{"compound": "Cu3 Mo3 Pt2", "space_group": "R32", "method": "vdW-DF2", "calculated E_gap [eV]": 0.00}
{"compound": "Fe5 Hg1", "space_group": "Cmmm", "method": "LDA (VWN)", "calculated E_gap [eV]": 0.00}
{"compound": "Ga2 S1 Se1", "space_group": "P2/m", "system": "ε_[010] = -1%, uniaxial", "method": "PBE0", "calculated E_gap [eV]": 2.73}
{"compound": "MgTiN2", "space_group": "P3m1", "method": "rVV10", "calculated E_gap [eV]": 1.54}
{"compound": "Ga3 In5 S1 Se7", "space_group": "P3m1", "system": "+2.4% biaxial strain in (0001), no Poisson relaxation", "method": "evGW@r2SCAN", "calculated E_gap [eV]": 1.31}
{"compound": "Pt1 Se6 Ti1 Zr1", "space_group": "Cm", "method": "PBEsol", "calculated E_gap [eV]": 0.37}
{"compound": "GeI3", "space_group": "R-3", "system": "on the lattice of SiI3", "method": "evGW0@r2SCAN", "calculated E_gap [eV]": 4.11}
{"compound": "Co2 Fe7", "space_group": "P-3m1", "system": "(0001) plane strained biaxially by +1%", "method": "PBEsol", "calculated E_gap [eV]": 0.00}
{"compound": "Li3VO4", "space_group": "C2/m", "system": "on the lattice of Li3NbO4", "method": "HSE06", "calculated E_gap [eV]": 2.61, "experiment": "unstrained Li3VO4 (Pmn21): optical gap = 3.87 eV (single crystal, UV-visible transmission edge)"}
{"compound": "C50H60N4S2", "space_group": "P-1", "system": "at 2 GPa", "method": "r2SCAN+D4", "remark": "doubtful: the cell isn't fully relaxed", "calculated E_gap [eV]": 0.73}
{"compound": "beta-CuCNS", "space_group": "R3m", "system": "(10-10) plane strained biaxially by -2%", "method": "PBEsol", "calculated E_gap [eV]": 2.06, "experiment": "unstrained CuCNS (beta, hexagonal (rhombohedral), R3m): band gap = 3.6 eV (powder, UV-visible absorption)"}
{"compound": "Au4 In3 Y2", "space_group": "P-3m1", "system": "constrained to the Y2Ni4In3 lattice", "method": "PBEsol", "calculated E_gap [eV]": 0.00}